compound  space group  case  functional  remark  result  experiment
MgZnTe2  R3m  -  MACE-MPA-0+D3(BJ) (machine-learned potential)  -  ΔEf -0.58 eV atom⁻¹  -
Ba2ZrTiO6  Fm-3m  -  DFT-PBEsol  -  total energy with respect to the Pmm2 structure -10.39 meV atom⁻¹  -
MgZnSe2  Imma  -  AM05  -  theoretical Eg 0.00 eV  -
Ga2TeSe  P63mc  -  DFT (LDA)  without LO-TO splitting  highest optical phonon frequency at Γ 301 1/cm  -
CeAu4Si2  Cmmm  -  PW91  doubtful  average DOS within approximately ±0.2 eV of the Fermi level 1.050 states/eV per atom  -
TiPt2Al3  P-3m1  -  DFT-PBE  -  average DOS within approximately ±0.2 eV of the Fermi level 0.753 states/eV per atom  -
Ge2Sb2STe4  R3m  -  vdW-DF-C09  -  electron effective mass m* 0.20 m_e  -
NaCuS  P4/nmm  -  DFT (LDA)  -  theoretical lowest direct band-gap energy E_dir 0.450 eV  -
CABB double perovskite  -  -  DFT-PBEsol  -  one-third of the trace of the high-frequency dielectric tensor 5.474; n∞ (orientational average) 2.340; optical anisotropy Δn (ne − no) 0.000  -
TlGa3AlP5  R3m  -  DFT-r2SCAN  -  ΔEf -0.39 eV atom⁻¹  -
Pb3ZnO4  Cm  -  rev-vdW-DF2  -  harmonic mean of the directional hole effective masses 0.504 m_e  -
SiO2  C2/c  -2.25% uniaxial strain along [100], other dimensions held  GLLB-SC  -  theoretical lowest direct band-gap energy E_dir 10.19 eV  unstrained SiO2 (P42/mnm): optical gap = 8.75 eV (single crystal, 290 K, optical absorption threshold)